{"formula": "Rh2S3", "sg": "R-3c, rhombohedral", "xc": "hybrid DFT (HSE06)", "calculated band gap [eV]": 1.25, "expt.": "Rh2S3 (Pbcn): band gap 0.8 eV (300 K, thermal activation)"}